Simulation summary

DFT (r2SCAN) gives monoclinic Mg2AgGaTe3Se (space group No. 9) a volume of 30.5 Å³/atom.

BEEF-vdW gives tetragonal InTe (space group No. 140) (+2.4% strain applied along the [001] axis) a volume of 35.7 Å³/atom. In the lab, unstrained InTe (Fm-3m) shows a volume of 29.22 Å³/atom (diffraction).

DFT (PBEsol) gives D022 NbPd3 (space group I4/mmm) a volume of 14.9 Å³/atom. Experimentally, NbPd3 (I4/mmm) has a volume of 15.01 Å³/atom (diffraction).

DFT (PBEsol) predicts that tetragonal Sn3Ge3Se5Te (space group No. 99) has a volume of 25.0 Å³/atom.

HSE06+D3(BJ) predicts that C14H16As2S6 (space group P-1) (at 4 GPa) has a volume of 9.8 Å³/atom.

rigid-ion Morse (force field) predicts that hexagonal SrO (space group No. 194) (ε_biax = +2% in the (11-20) plane) has a volume of 17.6 Å³/atom. As measured, unstrained SrO (Fm-3m) has a volume of 17.01 Å³/atom (diffraction).

BLYP gives Ba2FeTaO6 (space group P4/mmm) (+0.8% biaxial strain in the (001) plane) (remark: not the ground state) a volume of 14.5 Å³/atom.

PET-OMat-S (machine-learned potential) predicts that tetragonal Nb2Mn (space group No. 139) has a volume of 15.9 Å³/atom.

DFT (PBEsol) predicts that hexagonal Nb2CrFe3 (space group No. 194) has a volume of 12.6 Å³/atom.

DFT (LDA) gives SnSe (space group P63mc) a volume of 31.8 Å³/atom. As measured, SnSe (Fm-3m) has a volume of 27.27 Å³/atom (diffraction).

r2SCAN+D3(BJ)-ATM gives monoclinic C2N2O6S2 (space group No. 15) a volume of 12.9 Å³/atom.

DFT (r2SCAN) predicts that hexagonal ZrCu2Sn (space group No. 194) (ε_biax = -2.4% in the (0001) plane) has a volume of 16.4 Å³/atom.

DFT (PBEsol) predicts that monoclinic Si3C2Ge (space group No. 8) (ε_biax = -0.75% in the (001) plane) has a volume of 13.0 Å³/atom.

MACE-MPA-0 (machine-learned potential) predicts that tetragonal Rh5Fe (space group No. 123) (at a pressure of 15 GPa) (remark: not the ground state) has a volume of 13.2 Å³/atom.

DFT (PBEsol) gives hexagonal GeSe (space group No. 194) (ε_biax = +2.4% in the (10-10) plane) a volume of 22.1 Å³/atom. Experimentally, unstrained GeSe (Pnma) has a volume of 22.57 Å³/atom (diffraction).

DFT (r2SCAN) gives monoclinic InCuO (space group No. 11) (at a pressure of 1.5 GPa) a volume of 16.5 Å³/atom.

DFT (r2SCAN) predicts that tetragonal Tl2MnSnTe4 (space group No. 121) (ε_biax = -2% in the (001) plane) has a volume of 32.3 Å³/atom. In experiments on unstrained Tl2MnSnTe4 (I-42m), the volume is 31.72 Å³/atom (175 K, diffraction).

DFT (r2SCAN) gives rhombohedral YFeO3 (space group No. 167) a volume of 11.4 Å³/atom. When YFeO3 (Pnma) is measured, the volume is 11.19 Å³/atom (diffraction).

MACE-MPA-0 (machine-learned potential) predicts that orthorhombic PbNb6O16 (space group No. 38) has a volume of 13.7 Å³/atom.

SevenNet-0+D3(BJ) (machine-learned potential) predicts that monoclinic Hf3ZrO8 (space group No. 9) has a volume of 10.0 Å³/atom.

DFT (PBEsol) gives D019 Ti3In (space group No. 194) (ε_biax = -0.5% in the (0001) plane) a volume of 17.3 Å³/atom.

PET-OMat-S (machine-learned potential) gives tetragonal TiMo2Al2 (space group No. 127) a volume of 15.7 Å³/atom.

DFT (r2SCAN) predicts that monoclinic AlGaNb2O8 (space group No. 8) (+0.5% strain applied along the [001] axis) has a volume of 12.1 Å³/atom.

DFT (LDA) gives CS2 (space group P42/mnm) a volume of 22.9 Å³/atom.